Be2Si (Fm-3m) | DFT-HSE06 | average DOS within approximately ±0.2 eV of the Fermi level 0.094 states/eV per atom
AuCV2 (R-3m) | DFT-PBEsol | Debye temperature from elastic constants 460.7 K
Ag2HgGeS4 (I-4) | DFT-PBEsol | theoretical lowest direct band-gap energy E_dir 0.343 eV
hexagonal CoGeMn (P6_3/mmc) | DFT-PBEsol | magnetization M 0.9 μB/atom; vs experiment: net moment 0.927 μB/atom
MgGeP2 (P-4m2), -0.5% uniaxial strain along [100] | HSE03 | theoretical band gap Eg 0.8 eV; vs experiment: unstrained MgGeP2 (sphalerite, F-43m): band gap 2.0 eV
SrLiSb (P-6m2), on the lattice of SrLiBi | DFT-r2SCAN | lowest ω_opt(Γ) (< 0 if imaginary) 76.66 cm⁻¹
Ti3Ir2In3 (P-62m) | vdW-DF-cx | average DOS within approximately ±0.2 eV of the Fermi level 0.441 states/eV per atom
Co4Zn (I4/m), at 16 GPa | DFT (LDA) | magnetization M 1.1 μB/atom
BaCaO2 (P6_3/mmc) | N12 | lowest ω_opt(Γ) (< 0 if imaginary) 66.43 cm⁻¹ | mean clamped-ion dielectric constant 4.164 | static refractive index n(0) averaged over directions 2.041 | birefringence Δn (ne − no) 0.006
B31 nickel monosilicide, +2% uniaxial strain along [100] | DFT-HSE06 | average DOS within approximately ±0.2 eV of the Fermi level 0.240 states/eV per atom | strain energy per atom 1.472 meV per atom | σ_uniaxial (tensile > 0) 1.531 GPa
Pb2Y (Cmcm), +1.5% biaxial strain in the (100) plane | DFT-PBEsol (remark: doubtful) | average DOS within approximately ±0.2 eV of the Fermi level 0.476 states/eV per atom
MgZn2Cd3Se3Te3 (Cm) | PET-MAD-S 1.6 (machine-learned potential) | mean atomic volume 29 Å³ per atom
OSbTa (P2_1/c) | DFT-r2SCAN | density ρ 9.931 g cm⁻³ | average distance from each atom to its closest neighbor 2.285 Å | a-axis lattice constant 6.376 Å | unit cell dimension b 5.881 Å | unit-cell edge length c 5.765 Å | β angle of the conventional unit cell 99.57 deg
BInP2 (Pmc2_1) | PET-OMAD-S (machine-learned potential) | E_f -0.1 eV atom⁻¹
SSe3Sn5Te (R3m), -0.75% uniaxial strain along [0001] | DFT-r2SCAN | lowest ω_opt(Γ) (< 0 if imaginary) -67.54 cm⁻¹
Cd3Mg2S4Se (Imm2), -0.75% biaxial strain in the (001) plane | DFT-PBEsol | lowest ω_opt(Γ) (< 0 if imaginary) 37.85 cm⁻¹ | mean clamped-ion dielectric constant 5.479 | static refractive index n(0) averaged over directions 2.341
arsenopyrite-type iridium pernitride, +2.4% biaxial strain in the (010) plane, other dimensions held | CHGNet 0.3.0 (machine-learned potential) (remark: doubtful; without LO-TO splitting) | highest-frequency Γ mode without LO–TO splitting 823 cm⁻¹
Cl2Mg2Se (P-3m1) | DFT (LDA) (remark: doubtful) | conduction-band effective mass 0.29 m₀
Nb2O5 (niobium pentoxide) (C2/m), -0.8% uniaxial strain along [100] | SOGGA11 (remark: doubtful: it relaxed to a cell whose proportions differ from the given one's by over 8%) | mean atomic volume 18 Å³ per atom; vs experiment: unstrained Nb2O5 (C2/m): volume 14.64 Å³/atom (diffraction)
MoTiSiGe3 (C2) | DFT-PBEsol | longitudinal acoustic velocity (polycrystalline average) 6.253 km/s | polycrystalline transverse sound velocity 3.658 km/s | Debye temperature from elastic constants 492.3 K
Sr2SiO4 (strontium orthosilicate) (P2_1/m) | DFT-PBEsol (remark: without LO-TO splitting) | highest-frequency Γ mode without LO–TO splitting 898 cm⁻¹
Br2I2MnPb (C2/m) | DD-PBE0 | magnetization M 0.8 μB/atom
Cd6HfO8 (Fm-3m) | DFT-HSE06 | theoretical lowest direct band-gap energy E_dir 1.557 eV
Ti3W5 (Pm) | TPSS | average DOS within approximately ±0.2 eV of the Fermi level 0.991 states/eV per atom